Computed values

compound	space group	system	method	remark	result	experimental value
Ta2Ti2CrVC6	C2, #5	-	AM05	doubtful: it includes the strain energy of another functional's geometry	formation energy -0.55 eV per atom	-
Hf4ON	Cmmm	on the lattice of Hf4CN	HSE06	-	calculated band gap 0.00 eV	-
Sn2HfS4Se2	Cm, #8	+2.4% (001) biaxial strain	r2SCAN+rVV10	-	calculated smallest direct gap 0.906 eV	-
tantalum disulphide (TaS2)	R-3m, #166	-	LDA	-	volume 18.6 Å³ per atom	TaS2 (Fmm2): volume = 35.06 Å³/atom (diffraction)
HfIn5	Cmmm	-	r²SCAN	-	density 8.861 g/cm³; mean distance to the nearest neighbour 3.086 Å; lattice constant a 4.382 Å; lattice constant b 14.85 Å; lattice constant c 4.333 Å; mean distance from the In site to its 12 nearest neighbours 3.240 Å	-
Rh2HfSc	Fm-3m, #225	-	rev-vdW-DF2	without LO-TO splitting	highest zone-center phonon 239 cm⁻¹	-
Rb2SiGeH6	Pm, #6	-	r²SCAN	-	calculated band gap 2.48 eV	-
Ni3W	P63/mmc, #194	lattice fixed to that of WIr3	PBEsol+DMFT	-	largest lasting moment of a d shell in the paramagnet 0.082 μB; largest instantaneous moment of a d shell 1.076 μB; mass enhancement of the quasiparticles 1.345	-
Ni5Zr	Cmmm, #65	-0.8% axial strain in the [010] direction	GGA-PBEsol	-	density of states within about 0.2 eV of the Fermi level 0.991 states/eV per atom; energy relative to the unstrained cell 0.226 meV/atom; uniaxial stress, positive in tension -1.026 GPa	-
AlInScN3	P3m1, #156	2 GPa	MS-B86bl	-	volume 10.9 Å³ per atom	-
FeMn3B4	Pm, #6	-	PET-OMat-S (machine-learned potential)	-	shear modulus (Hill average) 163.4 GPa; Young's modulus (Hill average) 397.8 GPa; Poisson's ratio (Hill average) 0.217; longitudinal speed of sound in a polycrystal 8.276 km/s; transverse speed of sound in a polycrystal 4.974 km/s; elastic Debye temperature 809.2 K	-
strontium hafnium oxide (SrHfO3)	Cmcm, #63	-1.5% (001) biaxial strain	optB88-vdW	-	volume 13.4 Å³ per atom	-